Simulation summary

crystal  space group  system  measured  theory  remark  result
SnHfCl8  P-1  superlattice period 2 + 2  -  LDA  doubtful: it includes the strain energy of another functional's geometry  enthalpy of formation -1.6 eV/atom
ordered Ta0.5Nb0.5Si0.75Ge0.25  Pm  -  -  PBEsol  -  enthalpy of formation -0.4 eV/atom
ordered MnAs0.5P0.5  P21/c  superlattice period 2 + 2  -  PET-OMat-S (machine-learned potential)  -  volume per atom 13 A^3/atom
CaCl2  -  two-dimensional (2D) nanosheet  -  PBE+D3(BJ)  -  enthalpy of formation -2.5 eV/atom
PdIr  P-3m1  4 + 4 superlattice  -  MS2  doubtful: it includes the strain energy of another functional's geometry  enthalpy of formation 0.1 eV/atom
AuCuPd  P2/m  1 + 1 superlattice  -  PBE  -  mean density of states in a window of roughly ±0.4 eV centred on E_F 0.400 states/eV per atom
CoTa2  Fm-3m  -  CoTa2 (I4/mcm): volume = 15.49 Å³/atom (diffraction)  EAM (force field)  -  volume per atom 17 A^3/atom
Eu2STe  P4/mmm  -  -  r²SCAN+rVV10  -  mean density of states in a window of roughly ±0.4 eV centred on E_F 0.732 states/eV per atom; spin polarisation of the electronic states near the Fermi level 82.21 %; maximum spin magnetic moment on a single atom 6.526 μB
WSSe  -  two-dimensional (2D) nanosheet  -  LDA  doubtful  VBM depth below vacuum 5.3 eV
ordered CdSe0.5Te0.5  P-4m2  -  -  PBEsol  -  directional harmonic mean hole mass ⟨1/m_h*⟩⁻¹ 0.119 m_0
Co3Fe  Pmm2  -  -  PET-OMat-S (machine-learned potential)  -  enthalpy of formation 0.0 eV/atom
vacancy-ordered double perovskite Rb2SnCl6  Fm-3m  -  formation enthalpy = -1529 kJ/mol (powder, 298 K, solution calorimetry)  PBEsol  -  enthalpy of formation -1.6 eV/atom